Simulation summary

Crystal; Symmetry; System; Method; Remark; Result; observed
Li2FeBr4; #65; neutral v_Br center (4-fold site), 28-atom host supercell; PBEsol; -; "net spin magnetic moment per cell 15 μB; highest spin moment of any atom 3.361 μB"; -
VSn2; #180; -; PET-OMat-S (machine-learned potential); -; bulk modulus B_0 82 GPa; -
Au6AgSn8; #148; (0001) surface plane, 12.5-Å-thick slab; r2SCAN; -; WF 4.24 eV; -
Co2Rh4Ni5; P-1; -; HSE06; -; "DOS within ~0.4 eV of E_F 0.401 states/eV per atom; spin polarization near the Fermi level -25.74 %; highest spin moment of any atom 2.286 μB"; -
Zr3In; #139; Hf_Zr center (site 1 of 2), on 1 of 27 sublattice sites; HSE06; -; DOS within ~0.4 eV of E_F 0.692 states/eV per atom; -
Ta2WTeS5; #8; -; r2SCAN+D3(BJ); -; DOS within ~0.4 eV of E_F 0.244 states/eV per atom; -
NiCuAl2; #160; -; SOGGA; -; "DOS within ~0.2 eV of E_F 0.456 states/eV per atom; avg. Fermi velocity v_F 5.189 10⁵ m/s"; -
Ni2AuIn; Fm-3m; -; PBEsol; -; DOS within ~0.4 eV of E_F 0.625 states/eV per atom; -
Ca2In2S5; P-3m1; sheet, 1 layer; HSE06+D3; -; effective mass of electrons 0.22 m_0; -
Ni2In3; #164; (11-20) surface plane, 8.7-Å-thick slab; AM05; -; WF 4.13 eV; -
Ag4BiSb; #216; Ge_Bi center, on 1 of 4 sublattice sites; HSE06; doubtful: it includes the strain energy of another functional's geometry; energy of substitution 0.58 eV; -
LaHfNO2; #24; S_N center, on 1 of 6 sublattice sites; r2SCAN+D3(BJ)-ATM; doubtful: it includes the strain energy of another functional's geometry; energy of substitution 1.67 eV; -
Ta5NbW6; #71; -; MS-PBEl; -; DOS within ~0.4 eV of E_F 0.734 states/eV per atom; -
Ti4CoCu3; #107; -; optPBE-vdW; doubtful: it includes the strain energy of another functional's geometry; enthalpy of formation -0.14 eV per atom; -
defect wurtzite HC2N3; -; (110) surface plane, 7.7-Å-thick slab; LDA; -; ionization energy 6.96 eV; -
La3YO6; #148; Zr_La center, on 1 of 12 sublattice sites; r2SCAN; -; "net spin magnetic moment per cell 1 μB; highest spin moment of any atom 0.056 μB"; -
CaLaNi4In2; #25; neutral v_Ca center, 32-atom cell, μ_i = μ_i(pure element); BEEF-vdW; doubtful: it includes the strain energy of another functional's geometry; ΔE_f 2.24 eV; -
FePdNi4; #12; (110) surface plane, 6.4-Å-thick slab; PBEsol+DMFT; -; "long-time d-shell moment in the paramagnet (maximum over sites) 2.739 μB; largest instantaneous d-shell magnetic moment 2.891 μB"; -
Ti3Mo3Al2; R32; -; r2SCAN; -; "unit-cell edge length a 7.102 angstrom; c 8.625 angstrom"; -
InAl3AsSb3; Cm; (010) surface, 10.8 Å film; HSE06; -; calculated band gap 1.14 eV; -
LaPtSn; #157; In_Sn center, on 1 of 9 sublattice sites; HSE06; -; DOS within ~0.4 eV of E_F 0.227 states/eV per atom; -
CoVO4; #12; (001) surface plane, 17.8-Å-thick slab; r2SCAN+rVV10; -; electron affinity 5.57 eV; -
ordered Sn0.5Ge0.25Si0.25; #40; neutral Ge_i center, 32-atom host supercell; r2SCAN+SOC; -; DOS within ~0.4 eV of E_F 0.151 states/eV per atom; -
WRu2Zn; Fm-3m; -; BLYP; doubtful: it includes the strain energy of another functional's geometry; enthalpy of formation -0.12 eV per atom; -
CuMnAs; #129; -; PBEsol; -; "DOS within ~0.4 eV of E_F 0.406 states/eV per atom; highest spin moment of any atom 2.983 μB"; CuMnAs (tetragonal Cu2Sb type, P4/nmm): ordered moment 3.6 μB (film, for Mn, 300 K, neutron diffraction)
B4PAs2Sb; #25; neutral As_Sb center, 32-atom cell, μ_i = μ_i(pure element); r2SCAN; -; ΔE_f -1.18 eV; -
TiCoSi; #189; Mg_Co center, on 1 of 9 sublattice sites; LDA; doubtful: it includes the strain energy of another functional's geometry; energy of substitution 1.96 eV; -
PdSeI2; P-1; (110) surface, 10.7 Å film; PBEsol; -; electron affinity 5.12 eV; -
Sr2CaZn9; #12; -; HSE06; -; calculated band gap 0.00 eV; -
CrRu2Co; #123; neutral Ru_Co center, 32-atom host supercell; PBEsol; -; "DOS within ~0.4 eV of E_F 1.124 states/eV per atom; spin polarization near the Fermi level 7.91 %; highest spin moment of any atom 0.334 μB"; -
Co3Cu; R-3m; (11-20) surface, 7.4 Å film; AM05; -; WF 4.09 eV; -
MoCr; #221; (110) surface plane, 8.4-Å-thick slab; LDA; -; WF 4.98 eV; -